{"compound": "tetragonal PbTiO3", "space_group": "P4mm", "method": "DFT-LDA", "shear modulus (VRH average) [GPa]": 58.75, "aggregate Young's modulus Y (VRH) [GPa]": 148.9, "elastic tensor component C11 [GPa]": 278.0, "elastic tensor component C12 [GPa]": 114.8, "elastic tensor component C13 [GPa]": 87.26, "lab value": "Young's modulus = 81 GPa (298 K), C11 = 235 GPa (single crystal, Brillouin scattering), C12 = 97 GPa (perovskite, 300 K, Brillouin scattering), C13 = 99 GPa (single crystal, Brillouin scattering)"}
{"compound": "WGeO4", "space_group": "Pnna", "system": "+0.5% biaxial strain in the (010) plane", "method": "DFT (PBE)", "theoretical direct band gap [eV]": 1.520}
{"compound": "SnSi4C5", "space_group": "P3m1", "method": "MACE-MPA-0+D3(BJ) (machine-learned potential)", "shear modulus (VRH average) [GPa]": 124.4, "aggregate Young's modulus Y (VRH) [GPa]": 308.3, "elastic tensor component C11 [GPa]": 394.1, "elastic tensor component C12 [GPa]": 114.0, "elastic tensor component C13 [GPa]": 80.31, "elastic tensor component C33 [GPa]": 433.4}
{"compound": "Hf2ZrNbO8", "space_group": "Pmm2", "system": "uniaxially strained by +0.75% along [100]", "method": "DFT (PBE)", "cell length a [Å]": 3.622, "b [Å]": 3.580, "cell length c [Å]": 10.41, "ρ [g/cm^3]": 8.234, "average distance from each atom to its closest neighbor [Å]": 2.063, "shortest center-to-vertex distance in the Nb coordination polyhedron [Å]": 2.040}
{"compound": "AuCu3-type YIn3", "space_group": "Pm-3m", "method": "DFT (PBEsol)", "DOS near EF (about ±0.2 eV) [states/eV per atom]": 0.443, "mean carrier speed at the Fermi energy [10⁵ m/s]": 7.249, "shear modulus (VRH average) [GPa]": 30.55, "aggregate Young's modulus Y (VRH) [GPa]": 78.89, "elastic tensor component C11 [GPa]": 100.6, "elastic tensor component C12 [GPa]": 44.08}
{"compound": "OsIrS4", "space_group": "P2/m", "system": "in the unit cell of OsIrSe4", "method": "DFT (PBE)", "DOS near EF (about ±0.2 eV) [states/eV per atom]": 0.955}
{"compound": "Fe2GeS4", "space_group": "Fd-3m", "system": "+1.6% isotropic strain within the (001) plane", "method": "PET-OMat-S (machine-learned potential)", "elastic strain energy [meV per atom]": 5.016, "average in-plane stress (tensile positive) [GPa]": 3.027}
{"compound": "NaF", "space_group": "Fm-3m", "system": "in the unit cell of AgF", "method": "HSEsol+SOC", "theoretical direct band gap [eV]": 7.521, "lab value": "unstrained NaF (Fm-3m): band gap = 11.9 eV"}
{"compound": "Ge3Si7", "space_group": "Cm", "system": "+1% isotropic strain within the (100) plane", "method": "DFT-LDA", "theoretical band-gap energy [eV]": 0.4, "lab value": "Si0.7Ge0.3 (alloy, amorphous): optical gap = 1.5 eV (film, hydrogenated (a-SiGe:H), Tauc plot)"}
{"compound": "Be3MgO4", "space_group": "I-42m", "method": "HSE06 hybrid DFT", "theoretical direct band gap [eV]": 7.715}
{"compound": "CdHgS2", "space_group": "P3m1", "method": "GW (G0W0 from PBE)", "theoretical band-gap energy [eV]": 0.7}
{"compound": "HfSSe", "space_group": "P3m1", "system": "+1% uniaxial strain along [11-20]", "method": "PBE+D3(BJ)", "elastic strain energy [meV per atom]": 0.685, "uniaxial stress (tension positive) [GPa]": 1.213}